## TaLaBa2O6 [R-3], -2.25% uniaxial strain along [0001], other dimensions held
DFT-PBE results
computed band gap: 3.60 eV

## SrBaPCl [P4/mmm]
DFT-PBEsol results
computed band gap: 0.00 eV

## HgMgSe2 [R3m]
HSE06@PBE results
computed band gap: 1.08 eV

## In4TeSeS2 [Pm], -2.25% biaxial strain in the (001) plane, other dimensions held
HSE06@PBE results
computed band gap: 0.68 eV

## GaInN2 [R3m]
hybrid DFT (HSE06) results
computed band gap: 1.09 eV
experimental value: In0.5Ga0.5N (alloy, wurtzite, P63mc): band gap 1.75 eV (film, 295 K, optical absorption)

## AlIn3As2P2 [Amm2]
r²SCANh results
computed band gap: 1.33 eV

## 2H-tungsten disulfide [P63/mmc]
PBE0 results
computed band gap: 2.23 eV
experimental value: band gap 1.3 eV (approximate)

## Ge3Sn2C3 [P3m1], +3.6% uniaxial strain along [0001]
DFT (LDA) results
computed band gap: 0.00 eV

## CoNi4Si10 [Immm], +1% uniaxial strain along [001]
DFT-PBE results
computed band gap: 0.00 eV

## lutetium niobate (LuNbO4) [P-4m2]
PBEsol0 results
computed band gap: 3.73 eV

## Y2Tl2S3O [Pm], +2% biaxial strain in the (001) plane
HSE06@PBE results
computed band gap: 1.96 eV

## SrBaO2 [P4/mmm]
DFT-PBEsol results
computed band gap: 2.03 eV

## Zr2TiHfO8 [I-42m], +0.75% biaxial strain in the (001) plane
GW (G0W0@PBE) results
computed band gap: 5.33 eV

## cubic strontium titanate [Pm-3m], -1.2% uniaxial strain along [111]
PBE0 results
computed band gap: 4.04 eV
experimental value: unstrained SrTiO3 (Pm-3m): band gap 3.2 eV (powder, photoelectrochemical photocurrent spectrum)

## Ge4Si [I-4m2]
HSEsol results
computed band gap: 0.88 eV
experimental value: Ge0.8Si0.2 (diamond, random alloy, Fd-3m): band gap 0.85 eV (300 K)

## GeSi2N4 [Pm]
B3LYP results
computed band gap: 5.50 eV